With WC, we obtain for collapsed tetragonal LaFe2As2 a volume per atom of 16.9 Å³ per atom. With optB88-vdW, we obtain for 1T-ZrSe2 a volume per atom of 25.8 Å³ per atom. With DFT-PBEsol, we obtain for PbTiO2Te (space group I4mm) a volume per atom of 17.2 Å³ per atom. Calculations on ScNbO4 (scandium niobium oxide) (space group P-4m2) (pressure: 5 GPa) with BLYP yield a volume per atom of 10.9 Å³ per atom. With GFN1-xTB (tight binding), we obtain for GeSi2N4 (space group Pm) a volume per atom of 11.8 Å³ per atom. Calculations on YZn2 (space group Fd-3m) with DFT (LDA) yield a volume per atom of 17.1 Å³ per atom. With MACE-MPA-0 (machine-learned potential), we obtain for ordered SrHf0.5Zr0.5O3 (space group I4/m) ((001)-plane biaxial strain: -0.8%) a volume per atom of 14.0 Å³ per atom. Calculations on ordered ZnS0.875Se0.125 (space group P3m1) with MACE-MPA-0 (machine-learned potential) yield a volume per atom of 20.7 Å³ per atom. Calculations on RuCoNiSi6 (ruthenium cobalt nickel silicide) (space group P3m1) with MACE-MPA-0 (machine-learned potential) yield a volume per atom of 13.8 Å³ per atom. With DFT (r2SCAN), we obtain for intermetallic CuAgIn5Sn (space group P4mm) (pressure: 1.5 GPa) a volume per atom of 22.1 Å³ per atom. Calculations on NaSb (sodium antimonide) (space group P4/mmm) with DFT-PBE yield a volume per atom of 26.4 Å³ per atom. Experimentally, NaSb (P21/c) has a volume of 29.80 Å³/atom (diffraction). Calculations on rock-salt CaSe with DFT-PBEsol yield a volume per atom of 25.2 Å³ per atom. Calculations on ordered Sn0.25Si0.75 (space group P3m1) with DFT-PBE yield a volume per atom of 24.0 Å³ per atom. Calculations on Ti2V2CN (space group C2/m) ((001)-plane biaxial strain: -0.5%) with PET-OMAD-S (machine-learned potential) yield a volume per atom of 11.3 Å³ per atom. Calculations on GeSb2Se2Te2 (space group I-4m2) with DFT (r2SCAN) yield a volume per atom of 28.5 Å³ per atom. Calculations on Ge2Si5C5 (space group Cm) (at 8 GPa) with DFT (r2SCAN) (remark: doubtful: the cells may differ in a second way, such as a distortion that only some of them made, so their differences needn't come from the stated change) yield a volume per atom of 12.3 Å³ per atom.